DFT results

CsRb2TlSe2 [P21/m] by r2SCAN+rVV10 -> mean atomic volume 36.6 Å³/atom
Na3Fe2O3(PO4) [P1] by PBE -> mean atomic volume 15.0 Å³/atom
YRe4B4 [P42/n] by PBE -> mean atomic volume 12.9 Å³/atom
AgTaCl7 [P21/m] by r2SCAN+rVV10 -> mean atomic volume 26.3 Å³/atom
Rb2PtP2 [Cmcm] by PBE -> mean atomic volume 30.0 Å³/atom
Co4AsP3 [Pm] by r2SCAN -> mean atomic volume 11.8 Å³/atom
alpha-thorium disilicide by r2SCAN -> mean atomic volume 20.5 Å³/atom [measured: volume 20.35 Å³/atom (diffraction)]
ThMnCo4 [P-6m2] by r2SCAN -> mean atomic volume 14.7 Å³/atom
MgHg(SeO3)2 [P21/c] by r2SCAN -> mean atomic volume 13.8 Å³/atom
Y8Si3I8 [R-3m] by PBE -> mean atomic volume 36.5 Å³/atom
Ac3HfAs5 [P63/m] by r2SCAN -> mean atomic volume 26.5 Å³/atom
Zn3CrS4 [P-43m] by r2SCAN -> mean atomic volume 20.0 Å³/atom